Formula, Symmetry, Case, Method, Result, expt.
trigonal Ni7Ge2Si2, P3m1, P = 8 GPa, DFT (PBEsol), cell parameter a 3.842 Å; unit-cell parameter c 9.632 Å; mass density 8.256 g/cm^3; mean nearest-neighbour distance 2.278 Å; shortest bond length from Ge to its first coordination sphere 2.219 Å; longest center-to-vertex distance in the Ge coordination polyhedron 2.645 Å, -
alpha-cristobalite SiO2, P41212, at 3 GPa, DFT (PBEsol), cell parameter a 4.800 Å; unit-cell parameter c 6.547 Å; mass density 2.646 g/cm^3; mean nearest-neighbour distance 1.620 Å; shortest bond length from Si to its first coordination sphere 1.620 Å; longest center-to-vertex distance in the Si coordination polyhedron 1.623 Å, "SiO2 (P41212) at ambient pressure: a = 4.957, c = 6.89 Å (10 K, diffraction); SiO2 (cristobalite, tetragonal, P41212) at ambient pressure: density = 2.3 g/cm³"
tetragonal Ga2Al3P5, I-4m2, P = 4.5 GPa, DFT (PBE), cell parameter a 3.831 Å; unit-cell parameter c 27.03 Å; mass density 3.141 g/cm^3; mean nearest-neighbour distance 2.343 Å; shortest bond length from Al to its first coordination sphere 2.342 Å; longest center-to-vertex distance in the Al coordination polyhedron 2.345 Å, -
VNbO4, Cmmm, +2% biaxial strain in the (001) plane, r2SCAN meta-GGA, cell parameter a 6.701 Å; length of lattice vector b 6.811 Å; unit-cell parameter c 2.984 Å; mass density 5.069 g/cm^3; mean nearest-neighbour distance 1.999 Å; shortest bond length from V to its first coordination sphere 2.005 Å, -
WSiC2, P3m1, -1% biaxial strain in the (0001) plane, DFT (PBE), cell parameter a 3.073 Å; unit-cell parameter c 11.23 Å; mass density 8.533 g/cm^3; mean nearest-neighbour distance 1.928 Å; shortest bond length from Si to its first coordination sphere 1.875 Å; longest center-to-vertex distance in the Si coordination polyhedron 1.931 Å, -
tetragonal copper gallium diselenide, P4/mmm, -, DFT (PBEsol), cell parameter a 3.714 Å; unit-cell parameter c 5.185 Å; mass density 6.762 g/cm^3; mean nearest-neighbour distance 2.592 Å, "CuGaSe2 (chalcopyrite, I-42d): density = 5.56 g/cm³"
trigonal TiSiC2, P3m1, -, DFT (PBEsol), cell parameter a 3.179 Å; unit-cell parameter c 10.57 Å; mass density 3.588 g/cm^3; mean nearest-neighbour distance 1.935 Å; shortest bond length from C to its first coordination sphere 1.890 Å; longest center-to-vertex distance in the C coordination polyhedron 2.073 Å, -
CuIn4GaS8, F-43m, -1% biaxial strain in the (111) plane, DFT (PBE), cell parameter a 10.65 Å; mass density 4.664 g/cm^3; mean nearest-neighbour distance 2.420 Å; shortest bond length from Cu to its first coordination sphere 2.327 Å; longest center-to-vertex distance in the Cu coordination polyhedron 2.338 Å; perpendicular strain ε_⊥ along the (111) normal 0.727 %, -
Sc5InN6, C2/m, +1.6% biaxial strain in the (001) plane, DFT (PBE), cell parameter a 16.95 Å; length of lattice vector b 3.276 Å; unit-cell parameter c 5.541 Å; mass density 4.868 g/cm^3; mean nearest-neighbour distance 2.240 Å; shortest bond length from N to its first coordination sphere 2.208 Å, -
monoclinic PbCdSe2O6, Pm, -, DFT (PBEsol), cell parameter a 4.296 Å; length of lattice vector b 5.519 Å; unit-cell parameter c 6.468 Å; mass density 6.577 g/cm^3; mean nearest-neighbour distance 1.878 Å; cell angle beta (conventional cell) 109.2 deg, -
monoclinic CdZn2SeTe2, Cm, "(010) biaxial strain, ε = -1.2%", r2SCAN meta-GGA, cell parameter a 14.16 Å; length of lattice vector b 4.345 Å; unit-cell parameter c 6.039 Å; mass density 5.687 g/cm^3; mean nearest-neighbour distance 2.548 Å; shortest bond length from Se to its first coordination sphere 2.440 Å, -
trigonal SnPt2Se6, P-3m1, -, r2SCAN+D3(BJ), cell parameter a 3.757 Å; unit-cell parameter c 16.75 Å; mass density 7.967 g/cm^3; mean nearest-neighbour distance 2.577 Å; shortest bond length from Se to its first coordination sphere 2.516 Å; longest center-to-vertex distance in the Se coordination polyhedron 2.695 Å, -
tetragonal scandium aluminate, I4/mcm, P = 8 GPa, DFT (PBEsol), cell parameter a 5.027 Å; unit-cell parameter c 7.125 Å; mass density 4.423 g/cm^3; mean nearest-neighbour distance 1.889 Å; shortest bond length from Al to its first coordination sphere 1.781 Å; longest center-to-vertex distance in the Al coordination polyhedron 1.859 Å, "ScAlO3 (perovskite, Pnma) at ambient pressure: density = 4.28 g/cm³"
cubic BaSrHfTiO6, F-43m, -, DFT (PBEsol), cell parameter a 8.067 Å; mass density 6.925 g/cm^3; mean nearest-neighbour distance 2.153 Å, -
orthorhombic WNb6, Fmmm, +1.2% [100] uniaxial strain, DFT (PBEsol), cell parameter a 3.284 Å; length of lattice vector b 4.507 Å; unit-cell parameter c 32.54 Å; mass density 10.22 g/cm^3; mean nearest-neighbour distance 2.783 Å; shortest bond length from W to its first coordination sphere 2.775 Å, -
orthorhombic TiTaSiGe, Pmmm, "(001) biaxial strain, ε = -1%", DFT (PBE), cell parameter a 3.575 Å; length of lattice vector b 4.618 Å; unit-cell parameter c 7.649 Å; mass density 8.666 g/cm^3; mean nearest-neighbour distance 2.603 Å; shortest bond length from Ti to its first coordination sphere 2.586 Å, -
tetragonal yttrium tantalate, P-4m2, P = 8 GPa, DFT (PBE), cell parameter a 3.547 Å; unit-cell parameter c 5.314 Å; mass density 8.293 g/cm^3; mean nearest-neighbour distance 2.095 Å; shortest bond length from Ta to its first coordination sphere 2.021 Å; longest center-to-vertex distance in the Ta coordination polyhedron 2.021 Å, YTaO4 (phase not stated) at ambient pressure: density = 7.5 g/cm³ (Nb-activated phosphor)
trigonal Al2NP, P3m1, "(0001) biaxial strain, ε = -1%", DFT (PBEsol), cell parameter a 3.425 Å; unit-cell parameter c 5.808 Å; mass density 2.784 g/cm^3; mean nearest-neighbour distance 2.020 Å; shortest bond length from P to its first coordination sphere 2.245 Å; longest center-to-vertex distance in the P coordination polyhedron 2.363 Å, -
monoclinic Ge3SiO8, P2/m, "(010) biaxial strain, ε = +0.8%", DFT (PBEsol), cell parameter a 4.409 Å; length of lattice vector b 2.831 Å; unit-cell parameter c 8.841 Å; mass density 5.628 g/cm^3; mean nearest-neighbour distance 1.849 Å; shortest bond length from O to its first coordination sphere 1.819 Å, -
trigonal copper gallium sulfide, P3m1, "(0001) biaxial strain, ε = -3%", DFT (PBEsol), cell parameter a 3.614 Å; unit-cell parameter c 6.249 Å; mass density 4.637 g/cm^3, "unstrained CuGaS2 (gallite, I-42d): density = 4.35 g/cm³ (calculated from X-ray cell)"
orthorhombic Co3NiSi8, Cmmm, +3% [100] uniaxial strain, DFT (PBE), cell parameter a 7.812 Å; length of lattice vector b 10.57 Å; unit-cell parameter c 3.795 Å; mass density 4.876 g/cm^3; mean nearest-neighbour distance 2.322 Å; shortest bond length from Co to its first coordination sphere 2.317 Å, -
rhombohedral Sb, R-3m, +1.5% uniaxial strain along [11-20], DFT (PBE), cell parameter a 4.377 Å; unit-cell parameter c 11.43 Å; mass density 6.333 g/cm^3; mean nearest-neighbour distance 2.947 Å; shortest bond length from Sb to its first coordination sphere 2.947 Å; longest center-to-vertex distance in the Sb coordination polyhedron 2.967 Å, "unstrained Sb (grey, R-3m): density = 6.68 g/cm³ (293 K); unstrained Sb (rhombohedral, R-3m): a = 4.31, c = 11.25 Å"
tetragonal NiCuAl2, P4/mmm, -, DFT (PBE), cell parameter a 2.913 Å; unit-cell parameter c 5.977 Å; mass density 5.769 g/cm^3; mean nearest-neighbour distance 2.524 Å; shortest bond length from Cu to its first coordination sphere 2.588 Å; longest center-to-vertex distance in the Cu coordination polyhedron 2.988 Å, -
rhombohedral HfZrCN, R3m, "(0001) biaxial strain, ε = +3%", DFT (PBEsol), cell parameter a 3.338 Å; unit-cell parameter c 15.59 Å; mass density 9.790 g/cm^3; mean nearest-neighbour distance 2.315 Å; shortest bond length from Hf to its first coordination sphere 2.307 Å; longest center-to-vertex distance in the Hf coordination polyhedron 2.313 Å, -
tetragonal WMoGeSi3, P4mm, "(001) biaxial strain, ε = +2%", r2SCAN meta-GGA, cell parameter a 3.302 Å; unit-cell parameter c 7.857 Å; mass density 8.464 g/cm^3; mean nearest-neighbour distance 2.574 Å; shortest bond length from Si to its first coordination sphere 2.539 Å; longest center-to-vertex distance in the Si coordination polyhedron 2.738 Å, -
orthorhombic NaZnHBr2, Pmmm, P = 5 GPa, DFT (PBEsol), cell parameter a 3.404 Å; length of lattice vector b 3.591 Å; unit-cell parameter c 7.162 Å; mass density 4.727 g/cm^3; mean nearest-neighbour distance 2.326 Å; shortest bond length from Na to its first coordination sphere 2.987 Å, -
orthorhombic Nb3WO8, Cmmm, "(010) biaxial strain, ε = -2%", r2SCAN meta-GGA, cell parameter a 6.847 Å; length of lattice vector b 7.067 Å; unit-cell parameter c 5.584 Å; mass density 7.259 g/cm^3; mean nearest-neighbour distance 1.979 Å; shortest bond length from Nb to its first coordination sphere 1.961 Å, -
hexagonal Pd6GeSi2, P-6, P = 6 GPa, DFT (PBEsol), cell parameter a 6.509 Å; unit-cell parameter c 3.384 Å; mass density 10.26 g/cm^3; mean nearest-neighbour distance 2.458 Å; shortest bond length from Ge to its first coordination sphere 2.424 Å; longest center-to-vertex distance in the Ge coordination polyhedron 2.698 Å, -
tetragonal In3GaSe4, I422, "(110) biaxial strain, ε = +1.2%", DFT (PBEsol), cell parameter a 7.803 Å; unit-cell parameter c 6.772 Å; mass density 5.882 g/cm^3; mean nearest-neighbour distance 2.794 Å; shortest bond length from Se to its first coordination sphere 2.622 Å; longest center-to-vertex distance in the Se coordination polyhedron 2.627 Å, -
TiSi2C3, P3m1, -1.5% biaxial strain in the (0001) plane, DFT (PBEsol), cell parameter a 3.102 Å; unit-cell parameter c 15.78 Å; mass density 3.539 g/cm^3; mean nearest-neighbour distance 1.899 Å; shortest bond length from Ti to its first coordination sphere 1.960 Å; longest center-to-vertex distance in the Ti coordination polyhedron 2.074 Å, -
rhombohedral PtPdNi4, R-3m, -, DFT (PBE), cell parameter a 4.357 Å; unit-cell parameter c 14.74 Å; mass density 11.02 g/cm^3; mean nearest-neighbour distance 2.384 Å, -
tetragonal AgLi3H8N4, I-4, "(001) biaxial strain, ε = -3%", DFT (PBEsol), cell parameter a 4.729 Å; unit-cell parameter c 11.30 Å; mass density 2.534 g/cm^3; mean nearest-neighbour distance 1.303 Å; shortest bond length from Ag to its first coordination sphere 2.379 Å; longest center-to-vertex distance in the Ag coordination polyhedron 2.722 Å, -